First-principles data

DFT (PBE) predicts that a freestanding sheet of Zn$_{2}$PCl (on the lattice of Zn2PBr) (remark: doubtful) has an electron affinity χ of 3.71 eV. AM05 gives Ag3AsO3 (R3c) (+1% biaxial strain in the (0001) plane) (remark: doubtful: the k-points may have missed a band edge, or a crossing of bands) a m$_{e}$* of 1.22 m_0. B3LYP gives the sodium copper oxide Na$_{3}$CuO$_{3}$ (#136) (+1.5% biaxial strain in the (110) plane, other dimensions held) a calculated band gap of 3.01 eV. DFT (r2SCAN) gives the tantalum niobium oxide TaNbO$_{5}$ (#8) (-2.25% biaxial strain in the (001) plane) a longest Ta–neighbour distance in the first coordination sphere of 2.114 angstrom and a strain component in the direction normal to (001) of 3.951 %. DFT (PBE) gives the indium molybdenum oxide In$_{2}$MoO$_{6}$ (#136) a Θ$_{D}$ (elastic) of 471.0 K. DFT (PBEsol) predicts that NaBiO2 (C2/m) (remark: doubtful: it includes the strain energy of another functional's geometry) has a total energy with respect to the P4mm structure of -52.25 meV atom⁻¹. DFT-LDA predicts that wurtzite GaN (#186) has a calculated direct band gap of 2.145 eV. Experiment gives it a band gap of 3.4 eV (wurtzite, optical). EAM (force field) gives intermetallic TaTiMo$_{2}$ (#10) a bulk modulus B of 196 GPa. DFT (PBE) gives the potassium lanthanum platinum antimonide KLaPt$_{2}$Sb$_{2}$ (#25) a density of states within about 0.2 eV of the Fermi energy of 0.558 states/eV per atom. DFT (PBE) predicts that intermetallic Cu$_{3}$Sn (#194) (at 3 GPa) (remark: doubtful: the k-mesh, or the interpolation on it, may be too coarse) has a density of states within about 0.2 eV of the Fermi energy of 0.293 states/eV per atom. PET-OMat-S (machine-learned potential) predicts that MoV3Se8 (C2/m) (-0.8% biaxial strain in the (001) plane) has an average volume per atom of 19.2 Å^3/atom. DFT (PBE) gives 3C-SiC (#216) a total energy with respect to the P3m1 structure of 0.38 meV atom⁻¹.